Computed values

DFT-r2SCAN run on BaLuHO₂ (P3₂21, #154) finished: formation energy = -2.7 eV/atom
DFT-r2SCAN run on Cs8Co3FeW3ReN14 (P1) finished: ρ = 5.83 g cm⁻³, energy relative to competing phases = 75 meV per atom, cohesive energy of the solid = 4.50 eV/atom
DFT-r2SCAN run on Pd3AsS5 (P212121), (001) surface finished: H₂S adsorption energy ΔE_ads in the molecular state from r2SCAN = -0.39 eV
r2SCAN+rVV10 run on MoSi₇Se₈S₇F (P1, #1) (remark: the magnetic order is undecided) finished: maximum local magnetic moment = 1.89 μ_B, spontaneous magnetization = 0.06 T, magnetic energy difference ΔE = E_other − EFM (lowest-energy other order) = 0.0 meV per magnetic atom
DFT-HSE06 run on B3C2N3 (Cm), no spin finished: volume = 11 Å³/atom
DFT-r2SCAN run on Mg₂Ir₃Si (P6₃/mmc, #194), (101̄2) slab finished: E_surf = 1.7 J/m²
DFT-r2SCAN run on Ba₃HfO₅ (I4/mcm, #140), (101) slab (remark: perhaps lowered by a distortion) finished: E_surf = 0.6 J/m²
DFT-r2SCAN run on Ni₂₇Bi₁₅S₁₆ (Pm, #6) finished: volume = 18 Å³/atom
r2SCAN+rVV10 run on antimony(III) bromide (R3̄, #148) finished: volume = 35 Å³/atom [observed: SbBr3 (P212121): volume 34.39 Å³/atom (diffraction)]
DFT-r2SCAN run on Al5Mo7N14 (C2221) finished: formation energy = -0.9 eV/atom
DFT-r2SCAN run on CdZnSiO₄ (Pnma, #62), (112) slab finished: E_surf = 1.1 J/m²
DFT-HSE06 run on SiS2 (I-42d) finished: magnetic moment per atom = 0.0 μB per atom
DFT-HSE06 run on Al3Se2S (C2/m) finished: magnetic moment per atom = 0.0 μB per atom
DFT-r2SCAN run on Ti₅CuAl₃ (P6₃/mcm, #193) finished: maximum local magnetic moment = 0.34 μ_B, spontaneous magnetization = 0.00 T, magnitude of the spin polarisation P at the Fermi energy = 0.00 %, magnetic energy difference ΔE = E_other − EFM (lowest-energy other order) = -4 meV per magnetic atom
r2SCAN+rVV10 run on AlCrS₃ (Cmc2₁, #36) finished: volume = 19 Å³/atom
DFT-r2SCAN run on defect stannite zinc gallium sulfide finished: formation energy = -0.9 eV/atom
r2SCAN+rVV10 run on Hg₃ZnTe₄ (I4̄2m, #121) finished: formation energy = -0.3 eV/atom
r2SCAN+rVV10 run on K₂In(HF₂)S₂ (C222₁, #20) finished: B0 = 37 GPa
DFT-r2SCAN run on GdTiTaO6 (Pna21) finished: formation energy = -3.5 eV/atom
DFT-r2SCAN run on Cs₂NiPd₂₉S₄ (P1, #1) finished: volume = 18 Å³/atom
DFT-r2SCAN run on Cu₆AgAu₅ (C2/m, #12) finished: ρ = 14.05 g cm⁻³, energy relative to competing phases = 22 meV per atom, cohesive energy of the solid = 3.65 eV/atom, DOS at EF = 0.29 per eV per atom
a fit to the RPA's screening (on r2SCAN's bands) run on Mg₁₆Cd₇SnSe₈S₁₆ (Pm, #6) finished: reciprocal screening length = 1.18 Å⁻¹
r2SCAN+rVV10 run on CaWN₂ (P6₃/mmc, #194) finished: magnetic moment per atom = 0.0 μB per atom
r2SCAN+rVV10 run on In₁₉As₁₄Te₇ (P31m, #157) finished: B0 = 45 GPa